First-principles data

[r2SCAN meta-GGA] NiVO₄ (110) (#15), 9.0 Å film: largest atomic spin magnetic moment = 1.681 μB
[r2SCAN meta-GGA] W3FeS4 (P-1): largest atomic spin magnetic moment = 3.335 μB
[r2SCAN meta-GGA] Cs₂NaCrF₆ (#225): largest atomic spin magnetic moment = 2.562 μB
[r2SCAN meta-GGA] VNbO4 (I41/a), (001) surface, 12.6 Å film: largest atomic spin magnetic moment = 1.630 μB
[rMS-RPBEl] Li₂CoCrO₄ (#10): largest atomic spin magnetic moment = 2.748 μB
[HSE06 hybrid DFT] GeCr2VSe6 (R3): largest atomic spin magnetic moment = 3.126 μB
[rev-vdW-DF2] MnGe2Cl6 (C2/m): largest atomic spin magnetic moment = 4.403 μB
[DFT-LDA] NiSe₂V₂O₁₀ (#2): largest atomic spin magnetic moment = 1.483 μB
[BLYP] Zr2TaFe, (110) film, about 9 Å thick (remark: doubtful): largest atomic spin magnetic moment = 0.663 μB
[r2SCAN+rVV10] rhombohedral bismuth iron oxide: largest atomic spin magnetic moment = 3.874 μB; vs observed: ordered moment = 4.11 μB (rhombohedrally distorted perovskite, single crystal, for Fe)
[optB88-vdW] Cr₂Ga₂SeS₅ (#8): largest atomic spin magnetic moment = 2.879 μB
[HSE06 hybrid DFT] BaSr₂IrO₆ (#12): largest atomic spin magnetic moment = 1.750 μB
[r2SCAN meta-GGA] Ba2BiTaO6 (R-3), neutral Ta-on-Bi antisite, 40-atom cell (remark: doubtful): largest atomic spin magnetic moment = 0.793 μB
[SCAN] In₅Ga₂PSb₆ (#8), neutral V_Ga defect (site 1 of 2), 42-atom cell: largest atomic spin magnetic moment = 0.113 μB
[HSE12s] K₂VCl₃F (010) (#71), 12.2 Å film (remark: not the ground state): largest atomic spin magnetic moment = 2.452 μB
[r2SCAN+D3(BJ)] Rb₁₂Zn₆PTe₁₁ (#1): largest atomic spin magnetic moment = 0.461 μB
[r2SCAN meta-GGA] PbFe₂HfO₆ (#38) (remark: not the ground state): largest atomic spin magnetic moment = 3.834 μB
[HSE12s] ferrous selenate (#31) (remark: not the ground state): largest atomic spin magnetic moment = 3.759 μB
[DFT (PBEsol)] O′3-type Na₃SbCo₂O₆ (010), 4.5 Å film: largest atomic spin magnetic moment = 2.284 μB
[MS-PBEl] NpOSe (#129): largest atomic spin magnetic moment = 3.192 μB
[HISS] ThCrS₃ (001) (#62), 5.8 Å film (remark: not the ground state): largest atomic spin magnetic moment = 3.428 μB
[MS1] Sr₄HgSn₂ (#166), Sb_Sn defect, 1 in 8: largest atomic spin magnetic moment = 0.021 μB
[DFT (PBEsol)] BaMn₃As₃ (0001) (#176), 6.1 Å film: largest atomic spin magnetic moment = 2.420 μB
[HISS] Ir₂CoNi (#139), Fe_Ni defect, 1 in 8: largest atomic spin magnetic moment = 3.546 μB
[DFT (PBEsol)] Mg₂Sc₂MnS₆, (110)-cut slab, about 10 Å thick (on the ordered crystal's own axes): largest atomic spin magnetic moment = 4.155 μB
[BEEF-vdW] Cs₂NpBr₆ (#225) (remark: not the ground state): largest atomic spin magnetic moment = 3.216 μB
[HSE06+D3(BJ)] RbVOBr₄ (#5), neutral Brᵢ defect, 28-atom cell (remark: doubtful: differences from other cells or methods may come from unequal k-meshes, smearings or other settings): largest atomic spin magnetic moment = 0.765 μB
[DFT (PBEsol)] Ba₂LaTaO₆ (#148), Na_Ta defect, 1 in 4: largest atomic spin magnetic moment = 0.439 μB
[DFT (PBEsol)] Mg₃VO₄ (#221): largest atomic spin magnetic moment = 2.402 μB
[HSE06 hybrid DFT] Li₄MoO₅ (#2), H_O defect (site 2 of 5), 1 in 20 (remark: doubtful: differences from other cells or methods may come from unequal k-meshes, smearings or other settings): largest atomic spin magnetic moment = 0.544 μB
[DFT (PBEsol)] Gd₃InO₆ (#36): largest atomic spin magnetic moment = 6.866 μB
[optB86b-vdW+U] MgCr₂Te₄ (#141): largest atomic spin magnetic moment = 3.440 μB